Simulation summary

* AlAs6Ga5 in R3, no. 146, +1.2% biaxial strain in the (0001) plane: HSE06 calculated Eg 1.01 eV
* Sr2AgCrO4 in P4/mmm: PBEsol (remark: not the ground state) heat of formation -1.85 eV per atom
* Ga2InO6Sc in R3, no. 146, +0.8% biaxial strain in the (0001) plane: PBEsol calculated minimum direct band gap 2.814 eV
* CrO2Pd in C2/m, no. 12, +3% uniaxial strain along [010]: MACE-MPA-0 (machine-learned potential) cell volume per atom 12.2 Å³/atom
* Co2RuSi6 in P-3m1, no. 164: PBE calculated Eg 0.00 eV
* WMoS4, sheet, +1.5% uniaxial strain in its plane, at right angles to a shortest lattice vector: PBE calculated minimum direct band gap 1.639 eV
* indium(III) fluoride in R-3c, no. 167: r²SCAN cell volume per atom 14.6 Å³/atom; vs expt.: volume = 15.19 Å³/atom (diffraction)
* B2 VRu in Pm-3m, -2% biaxial strain in the (001) plane: LDA cell volume per atom 12.7 Å³/atom; vs expt.: unstrained VRu (Pm-3m): volume = 13.50 Å³/atom (diffraction)
* C2GaNb in P63mc, no. 186: PBEsol (remark: doubtful: the gap is so narrow that the bands may be inverted) reciprocal of the direction-averaged inverse hole effective mass 0.701 m_0
* HfN4Nb2V in P2/m, no. 10: PET-OMAD-S (machine-learned potential) cell volume per atom 10.3 Å³/atom
* double perovskite strontium zinc tungstate in P21/c, no. 14, -0.75% uniaxial strain along [010]: PBEsol maximum first-shell W–neighbour separation r_max 1.926 Å, average transverse strain 0.228 %
* SrMgH4 in Cmc21, at 6 GPa: PBE cell volume per atom 11.0 Å³/atom
* MoTe4Ti in P-6m2, no. 187, at 6 GPa: r2SCAN+rVV10 electronic density of states at the Fermi level N(EF) 0.279 states/eV per atom
* Br4F2Mg3 in I4/mmm, no. 139, +1.2% biaxial strain in the (001) plane: PBEsol ε⊥ (normal to the (001) plane) -0.182 %
* trigonal Se in P3221, -1.2% biaxial strain in the (10-10) plane: LDA calculated Eg 0.46 eV; vs expt.: unstrained Se (P3121): band gap = 1.8 eV (298 K)
* Cr2N4TaTi in P2/m, no. 10, at 2.5 GPa: MS2 (remark: doubtful) density of electronic states g(E) within roughly 0.2 eV on either side of the Fermi level 0.314 states/eV per atom, DOS spin polarization near EF -38.00 %, largest local spin magnetic moment μ_spin 2.279 μ_B
* arsenopyrite (iron sulfarsenide): HSE06 (remark: doubtful: the k-points may have missed a band edge, or a crossing of bands) calculated minimum direct band gap 1.757 eV; vs expt.: band gap = 0.78 eV
* Zn2Hg2Se3Te in Pm, at 8 GPa: PBEsol reciprocal of the direction-averaged inverse hole effective mass 0.173 m_0
* ordered InP0.5As0.5 in Cm, no. 8, +1.6% biaxial strain in the (001) plane: CHGNet 0.3.0 (machine-learned potential) strain energy per atom 1.552 meV/atom, mean in-plane stress (negative in compression) 0.508 GPa
* Y2CoGa8 in P4/mmm, +2% uniaxial strain along [001]: PBEsol density of electronic states g(E) within roughly 0.4 eV on either side of the Fermi level 0.371 states/eV per atom
* GaAlAsSb in R3m: PBE (remark: doubtful: the gap is so narrow that the bands may be inverted) reciprocal of the direction-averaged inverse hole effective mass 0.072 m_0
* NbO6ScSr2 in P4/mmm, no. 123: PBE cell volume per atom 13.6 Å³/atom
* NbFeBi in F-43m, on the lattice of NbFeSb: r²SCAN largest local spin magnetic moment μ_spin 0.000 μ_B, isotropic Poisson ratio (VRH) 0.336, polycrystalline longitudinal elastic wave velocity vl 5.239 km s⁻¹, transverse acoustic velocity vT in polycrystalline form 2.602 km s⁻¹, Debye temperature from elastic constants 336.0 K
* MnC2O6 in P21/c, -2.4% biaxial strain in the (001) plane: PBE+D3(BJ) calculated Eg 1.64 eV